PBEsol predicts that cubic strontium zirconium oxide (5 GPa) has a volume per atom of 13.7 Å³ per atom. Experiment gives SrZrO3 (Pnma) at ambient pressure a volume of 13.79 Å³/atom (diffraction).
PBEsol gives Tl4AsF (R-3m) (+3% uniaxial strain along [11-20], other dimensions held) a mean nearest-neighbour distance of 2.688 angstrom, a shortest Tl nearest-neighbour distance of 2.477 angstrom and a longest Tl–X distance (X = first-shell neighbor) of 3.183 angstrom.
PBEsol predicts that HfV3N4 (P4/mmm) has a density of states within about 0.2 eV of the Fermi energy of 0.811 states/eV per atom.
rigid-ion Morse (force field) predicts that BST 50/50 (#160) ((0001) in-plane biaxial strain of -2.4%, no out-of-plane cell relaxation) (remark: doubtful) has an E(ε) − E(0) of 19.99 meV atom⁻¹ and a mean in-plane stress σ_∥ (positive = tensile) of -11.36 GPa.
r2SCAN+rVV10 gives ordered MnS0.5Te0.5 (#6) (uniaxially strained by +0.75% along [100]) a calculated E_gap of 0.51 eV.
r²SCAN gives BaPbHf2O6 (#123) ((001) in-plane biaxial strain of -2.4%, no out-of-plane cell relaxation) a direction-averaged hole mass m_h (harmonic mean) of 0.536 m_0, an E(ε) − E(0) of 24.25 meV atom⁻¹ and a mean in-plane stress σ_∥ (positive = tensile) of -12.06 GPa.
vdW-DF-cx predicts that Sr2PbMgNb2O9 (#164) (20 GPa) has a calculated E_gap of 2.96 eV.
PBE predicts that In6AlBN2P6 (#44) (uniaxially strained by +1.5% along [010]) has an E(ε) − E(0) of 1.553 meV atom⁻¹ and a uniaxial stress (tension positive) of 1.581 GPa.
PBE gives GeHf2O6 (#21) a lattice constant a of 6.074 angstrom, a length of lattice vector b of 10.19 angstrom, a c-axis lattice parameter of 6.570 angstrom, a ρ of 4.292 g/cc, a mean nearest-neighbour distance of 1.852 angstrom and a shortest Ge nearest-neighbour distance of 1.768 angstrom.
PBE+D3(BJ) gives TlGaSeTe (#187) (-2.25% [1-100] uniaxial strain, lateral dimensions fixed) a calculated E_gap of 0.00 eV.
PW91 predicts that ZnO (P42/mnm) (-0.5% biaxial strain in the (001) plane) has an E(ε) − E(0) of 0.249 meV atom⁻¹ and a mean in-plane stress σ_∥ (positive = tensile) of -0.761 GPa.
r²SCAN gives W2Mo2BP (#4) a formation energy from the elements of -0.10 eV per atom.
PBE predicts that Co4Hf4Ge7 (#139) (-1% (001) biaxial strain) (remark: doubtful: the average over energy may be far from the value at the Fermi level itself, and can even change the other way) has a density of states within about 0.4 eV of the Fermi energy of 0.556 states/eV per atom.
PBE gives potassium niobium oxide (#38) a volume per atom of 13.4 Å³ per atom. In the lab, KNbO3 (Amm2) shows a volume of 12.94 Å³/atom (diffraction).
PBEsol predicts that a 2D slab of BiSb3Se2Te4 (+1% uniaxial strain along the shortest lattice vector, other dimensions fixed) has a mean nearest-neighbour distance of 2.973 angstrom, an out-of-plane distance between the outermost atoms of 7.054 angstrom, a shortest Te nearest-neighbour distance of 2.938 angstrom and a longest Te–X distance (X = first-shell neighbor) of 3.042 angstrom.
PBEsol predicts that Mo2RuCo (#156) has a magnetic moment per atom of 0.19 μB/atom.
LDA predicts that a 2D slab of TiZrTaSe6 has a calculated E_gap of 0.00 eV.
HSE06@PBE gives NaLuSe2 (R-3m) a calculated minimum direct energy gap of 3.812 eV.
PBEsol gives rutile germanium oxide (uniaxially strained by +1.6% along [100]) (remark: without LO-TO splitting) a highest optical phonon frequency at Γ of 820 cm-1. In the lab, unstrained GeO2 (rutile, P42/mnm) shows a highest zone-centre phonon of 870 cm⁻¹ (B2g Raman).
rev-vdW-DF2 gives TaWS2Te2 (#8) a density of states within about 0.2 eV of the Fermi energy of 0.695 states/eV per atom.
SevenNet-l3i5 (machine-learned potential) predicts that TiCrC2 (#166) (-1.6% (11-20) biaxial strain) has an E(ε) − E(0) of 6.447 meV atom⁻¹ and a mean in-plane stress σ_∥ (positive = tensile) of -7.122 GPa.
LAK gives ordered Pd2Ge0.5Si0.5 (#31) (remark: doubtful: it includes the strain energy of another functional's geometry) a formation energy from the elements of -0.46 eV per atom.
PBE gives ordered Ge0.5Si2.5N4 (#6) (-0.75% (001) biaxial strain) a CBM effective mass of 0.47 m_0.
vdW-DF-cx gives W2NbVS8 (#25) (remark: doubtful) a density of states within about 0.4 eV of the Fermi energy of 0.444 states/eV per atom.